We ran r2SCAN+rVV10 on Pb2LaF7 in I4/mmm and found that its E_f is -3.29 eV/atom.
When SiO2 (P41212) is measured, the formation enthalpy is -909.5 kJ/mol, or -3.142 eV/atom (α-cristobalite, 298 K). When α-cristobalite SiO2 in P41212 is calculated with r2SCAN+rVV10, the E_f is -3.04 eV/atom.
We ran r²SCAN on tetragonal LaCu2Ge2 in I4/mmm and found that its E_f is -0.61 eV/atom.
When CaSi (Cmcm) is measured, the formation enthalpy is -99.2 kJ/mol (give or take 0.023, at 298 K, from vapour pressures by Knudsen effusion). When CrB-type CaSi is calculated with r2SCAN+rVV10, the E_f is -0.62 eV/atom.
We ran r²SCAN on elpasolite Rb2NaYF6 in Fm-3m and found that its E_f is -3.58 eV/atom.
When Hf3SnB in Pm-3m is calculated with r2SCAN+rVV10, the E_f is -0.46 eV/atom.
When monoclinic TiTe3 in P2_1/m is calculated with rev-vdW-DF2, the E_f is -0.51 eV/atom.
When tetragonal LaSb2O4Cl in P4/mmm is calculated with LDA, the E_f is -2.25 eV/atom.
When triclinic Zn2GaSe3Br in P1 is calculated with LDA, the E_f is -0.66 eV/atom.
We ran PBE0 on TlCu4Ga3Cl16 in C222 and found that its E_f is -1.00 eV/atom.
When orthorhombic RhGeAs in Pmn2_1 is calculated with r²SCAN, the E_f is -0.43 eV/atom.
When trigonal KAuAlP in P3m1 is calculated with r²SCAN, the E_f is -0.35 eV/atom.
We ran r²SCAN on orthorhombic LaPd in Cmcm and found that its E_f is -0.82 eV/atom.
We ran GGA-PBE on trigonal ordered Cs0.5Li1.5Pt3 in P-31m and found that its E_f is -0.49 eV/atom.
When cubic Mg3Zr in I-43m is calculated with r²SCAN, the E_f is 0.07 eV/atom.
We ran r²SCAN on orthorhombic LaNdPt2InSnGe2 in Immm and found that its E_f is -0.96 eV/atom.
When YH2 (Fm-3m) is measured, the formation enthalpy is -228 kJ/mol, or -0.788 eV/atom. When fcc YH2 is calculated with r2SCAN+rVV10, the E_f is -0.82 eV/atom.
When SrNiSi2 in Cmcm is calculated with r²SCAN, the E_f is -0.52 eV/atom.
We ran r²SCAN on RbNaCO3 in P63/mmc and found that its E_f is -1.88 eV/atom.
We ran GGA-PBE on B19 WIr and found that its E_f is -0.30 eV/atom.
When cubic AgSc4InS8 in F-43m is calculated with r²SCAN, the E_f is -1.75 eV/atom.
When tetragonal CsPt2Si2 in I4/mmm is calculated with r²SCAN, the E_f is -0.54 eV/atom.
When tetragonal HoPd2Si2 in I4/mmm is calculated with r²SCAN, the E_f is -0.97 eV/atom.
We ran GGA-PBE on hexagonal Li4Pt3 in P6/mmm and found that its E_f is -0.50 eV/atom.